Simulation summary

Zr2HfO6 (space group P-31m) by PBEsol => bulk modulus B0 205 GPa
Zn5Ni4Cu (space group P4/mmm) by PBEsol => bulk modulus B0 164 GPa
Ru2AlSc (space group Fm-3m) by PBEsol => bulk modulus B0 183 GPa
Ag2TeI4 (space group I4/m) by MACE-MPA-0 (machine-learned potential) => bulk modulus B0 5 GPa
InAsO4 (space group Cmmm) by PBEsol => bulk modulus B0 183 GPa
CdCaOS (space group P63mc) by HSE06 => bulk modulus B0 69 GPa
La5Si2O12 (space group C2/m) by PBEsol => bulk modulus B0 147 GPa
Al4S4TeSe (space group Cm) by rVV10 => bulk modulus B0 30 GPa
Ta2WRu2 (space group I4mm) by PET-OMat-S (machine-learned potential) (remark: doubtful: the cell is unstable against strain in DFT) => bulk modulus B0 237 GPa
In4ZnAs4S (space group R3m) by PBEsol => bulk modulus B0 57 GPa
BeCd3S2Te2 (space group R3m) by PBEsol => bulk modulus B0 53 GPa
SnSc2C (space group R-3m) by PBEsol => bulk modulus B0 99 GPa
Ni4Mg2AsP3 (space group Amm2) by PBEsol => bulk modulus B0 135 GPa
HfGeO4 (space group I41/amd) by MACE-MPA-0 (machine-learned potential) => bulk modulus B0 199 GPa; vs lab value: HfGeO4 (I41/a): bulk modulus = 242 GPa (high-pressure angle-dispersive powder X-ray diffraction)
Pt6TaMg (space group Cmmm) by HSE06 => bulk modulus B0 241 GPa
Hg2Cd3SeTe4 (space group R3m) by PBEsol => bulk modulus B0 43 GPa